Computed values

When SnMnAg2Se4 (I-42m) is calculated with HSE06, the net magnetization is 0.62 μB/atom.
We ran r2SCAN on Ba2CrSbO6 (Fm-3m) (+1.5% biaxial strain in the (111) plane, other dimensions held) and found that its net magnetization is 0.30 μB/atom.
We ran TPSS on paramontroseite vanadium dioxide (Pnma) ([001], [100] shear strain component = +5.4%) and found that its net magnetization is 0.33 μB/atom.
When Al3Rh2Mn (P4/mmm) ((110) plane strained biaxially by +3%, remaining dimensions unchanged) is calculated with r2SCAN+SOC, the net magnetization is 0.48 μB/atom.
In experiments on unstrained GaCo2Fe (Fm-3m), the saturation moment per atom is 1.26 μB. We ran rSCAN on Heusler GaCo2Fe (+0.75% [111] uniaxial strain) and found that its net magnetization is 1.29 μB/atom.
We ran r2SCAN on WMn5 (C2/m) (remark: doubtful: the cells may be in different spin or electronic states, so their differences needn't come from the stated change) and found that its net magnetization is 0.97 μB/atom.
Experimentally, Mn3Ge (D0_22, I4/mmm) has a saturation moment per atom of 0.23 μB (298 K, composition Mn3.4Ge). We ran HISS on L12 Mn3Ge and found that its net magnetization is 3.39 μB/atom.
When Ni2PtCoN (P4/mmm) is calculated with WC (remark: not the ground state), the net magnetization is 0.00 μB/atom.
When FeK2GeTe4 (I-42m) (-1% [001] uniaxial strain) is calculated with PBEsol, the net magnetization is 0.50 μB/atom.
When MoTiS2Te2 (P-6m2) is calculated with rVV10, the net magnetization is 0.04 μB/atom.
In the lab, AlCo2Mn (Fm-3m) shows a saturation moment per atom of 1 μB. When L21 AlCo2Mn is calculated with r2SCAN+rVV10, the net magnetization is 1.03 μB/atom.
We ran BEEF-vdW on FeCa2O3 (Immm) (remark: not the ground state) and found that its net magnetization is 0.00 μB/atom.
We ran r2SCAN on Au2Mo3V3 (R32) and found that its net magnetization is 0.34 μB/atom.
We ran PBEsol+SOC on Co3Mo (Pm-3m) and found that its net magnetization is 0.14 μB/atom.
We ran AM05 on Mn2BaSb2O (P4/mmm) and found that its net magnetization is 0.00 μB/atom.
When Co4IrHf (F-43m) is calculated with r2SCAN+rVV10, the net magnetization is 1.20 μB/atom.